Computed values

Calculations on pyrite-type CdSe2 (001) (6.7 Å film) with PBE0@PBE yield a calculated smallest direct gap of 2.590 eV.

In the lab, Na3Bi (P63/mmc) shows a band gap of 0.36 eV (film, 1 layer, 5 K, scanning tunnelling spectroscopy). Calculations on hexagonal Na3Bi (0001) (space group #194) (9.6 Å film) with PBEsol (remark: doubtful: the gap is so narrow that the bands may be crossed or inverted) yield a calculated smallest direct gap of 0.115 eV.